First-principles data

crystal; space group; case; functional; result; measured
MgZn(CN2)2; R-3m, No. 166; -; HSE06; magnetization M 0.00 μB per atom; -
Rb3As7; P21/m, No. 11; -; r2SCAN+rVV10; volume 34.4 A^3/atom; Rb3As7 (P21/c): volume = 33.38 Å³/atom (diffraction)
LiCrSiO4; Imma; -; r2SCAN+U; magnetization M 0.00 μB per atom; -
NaYCu2O4; P4/mmm, No. 123; -; r2SCAN+rVV10; elastic shear modulus 59 GPa; -
RbGd3O4F2; P-3m1, No. 164; -; r2SCAN+rVV10; "mass density 6.94 g/cm3; E_hull (compound itself excluded from the hull) 87 meV atom⁻¹; cohesive energy per atom 6.32 eV atom⁻¹"; -
Ca2Ge2ICl5; P3m1, No. 156; -; r2SCAN+rVV10; "mass density 3.04 g/cm3; E_hull (compound itself excluded from the hull) 49 meV atom⁻¹; cohesive energy per atom 3.88 eV atom⁻¹"; -
LiBi2FeS5; P2/m, No. 10; -; r²SCAN; formation energy -0.62 eV atom⁻¹; -
K4V2O7; C2; -; r²SCAN; magnetization M 0.00 μB per atom; -
InSe; C2/m, No. 12; -; vdW-DF3-opt2; formation energy -0.44 eV atom⁻¹; InSe (rhombohedral, R3m): formation enthalpy = -118 kJ/mol (298 K)
CsVF3; P63/mmc, No. 194; -; r2SCAN+rVV10; calculated lowest direct bandgap 2.79 eV; -
AlSeCl; Pnnm, No. 58; -; G0W0 from r2SCAN; calculated Eg,dir − Eg (G0W0, no excitonic effects) 0.07 eV; -
YGaTe2; R-3m, No. 166; -; r2SCAN+D4; formation energy -1.07 eV atom⁻¹; -
K2Mn3S4; P2/c, No. 13; transition: Néel; r2SCAN linear response; Weiss constant θ from linear-response Jij -1872 K; -
FrFeF3; C2/m, No. 12; -; r2SCAN+U; "mass density 6.25 g/cm3; E_hull (compound itself excluded from the hull) -3 meV atom⁻¹"; -
Li3VS4; P-43m, No. 215; -; GGA-PBE; magnetization M 0.00 μB per atom; -
Ca2TiO4; Fd-3m; -; r2SCANh; magnetization M 0.00 μB per atom; -
CaPt4B; P6/mmm, No. 191; -; r²SCAN; formation energy -0.72 eV atom⁻¹; -
CoRh; P-6m2, No. 187; -; r²SCAN; volume 12.6 A^3/atom; -
Ag2ReBr6; R-3, No. 148; -; r2SCAN+rVV10; formation energy -0.42 eV atom⁻¹; -
hexagonal Bi2Ge2Te5; P-3m1, No. 164; -; HSE06; calculated lowest direct bandgap 1.03 eV; -
B2SeS2; P21/m; -; r2SCAN+rVV10; volume 22.2 A^3/atom; -
Zn8(ClO4)(NO3)15; R3, No. 146; -; r2SCAN+rVV10; bulk modulus B 51 GPa; -
UMoO4; P2/c, No. 13; -; r2SCAN+rVV10; calculated lowest direct bandgap 0.35 eV; -
Rb2LiFeF6; P4/mmm, No. 123; transition: Néel; r2SCAN+U fit to orders, Monte Carlo; T_N (fit to magnetic configurations) 151 K; -